[B3LYP] β-silicon nitride, started as P63/m: calculated band gap = 6.4 eV [lab value: Si3N4 (amorphous): band gap 5.0 eV (298 K)]
[DFT-LDA] Ni3AgN in P4/mmm, on the lattice of Mn3AgN: calculated band gap = 0.0 eV
[GW (G0W0 from PBE)] CaMgF4 in Cmmm, +2.4% uniaxial strain along [100]: calculated band gap = 10.5 eV
[DFT-LDA] InY2AlN4 in P3m1, P3m1 order with 40% unlike pairs: calculated band gap = 1.2 eV
[PBE+D3(BJ)] Bi4S3Te3 in R3m: calculated band gap = 0.3 eV [lab value: Bi2Te1.5S1.5 (alloy, R-3m): band gap 0.2 eV (ARPES at 10-80 K)]
[DFT (PBE)] Hf2SSe2Te in P3m1, at 2 GPa: calculated band gap = 0.0 eV
[r2SCAN meta-GGA] LiHg2Si2 in P4/mbm, on the lattice of LiRh2Si2: calculated band gap = 0.0 eV
[GLLB-SC] MoSeTe in P-6m2, -2.25% biaxial strain in the (0001) plane, other dimensions held: calculated band gap = 0.4 eV
[r2SCAN meta-GGA] calcite-type scandium borate: calculated band gap = 4.8 eV
[DFT-LDA] ScAl3N4 in Cm: calculated band gap = 3.7 eV
[HSE06@PBE] Ba4InNbO8 in C2/m: calculated band gap = 4.3 eV
[DFT (PBEsol)] Pb3ZrTi2O9 in P4mm (remark: doubtful: it relaxed to a cell whose proportions differ from the given one's by over 8%): calculated band gap = 1.5 eV